Simulation summary

GLLB-SC run on Ge₂STe (Cm) finished: calculated energy band gap = 0.8 eV
HSE06@PBE run on MgZn2O3 (Imm2), (010) surface, 19.4 Å film finished: calculated energy band gap = 3.3 eV [experiment: MgZn2O3 (alloy, P63mc): band gap 3.99 eV (film, optical transmission)]
HSE06@PBE run on In4AlGaN6 (Cm) finished: calculated energy band gap = 1.3 eV
PBE+D3 run on MgZnO₂ (Cmmm) finished: calculated energy band gap = 2.0 eV [experiment: MgZnO2 (alloy, P63mc): band gap 4.5 eV (film)]
GGA-PBE run on Al₂PAs (R3m) finished: calculated energy band gap = 1.4 eV
LDA run on MoPt₃SSe₄Te₃ (Pm) finished: calculated energy band gap = 0.0 eV
r²SCAN run on K₄MgNi₃F₁₂ (Im3̄m) (remark: not the ground state) finished: calculated energy band gap = 2.4 eV
LDA run on InGa₂P₂As(010) (Cm), film thickness 8.0 Å finished: calculated energy band gap = 1.2 eV
GGA-PBE run on Zn₄S₃O (P4̄3m) finished: calculated energy band gap = 1.1 eV
rev-vdW-DF2 run on ZrSn₃S₈ (C2/m), two-dimensional structure, 2 monolayers finished: calculated energy band gap = 0.6 eV
HSE06@PBE run on Ga₂Al₂P₃As(010) (Cm), film thickness 3.9 Å finished: calculated energy band gap = 2.8 eV
SCAN run on Ga2Al3As5 (Cm) finished: calculated energy band gap = 1.3 eV
HSE06@PBE run on Cd2SeTe (P3m1) finished: calculated energy band gap = 0.9 eV
LDA run on In4GaSb5 (Imm2) finished: calculated energy band gap = 0.0 eV [experiment: Ga0.2In0.8Sb (alloy, F-43m): band gap 0.23 eV (polycrystal, 300 K, electrical and optical)]
GGA-PBE run on tetragonal LiInO₂(100), film thickness 8.7 Å finished: calculated energy band gap = 1.9 eV [experiment: bulk LiInO2 (tetragonal, I41/amd): band gap 4.0 eV (powder, UV-vis diffuse reflectance)]
HSE06@PBE run on CdZnSe₂(112̄0) (R3m), film thickness 6.2 Å finished: calculated energy band gap = 2.6 eV [experiment: bulk CdZnSe2 (alloy, F-43m): band gap 2.1 eV (experimental value quoted from Adachi's 2009 compilation)]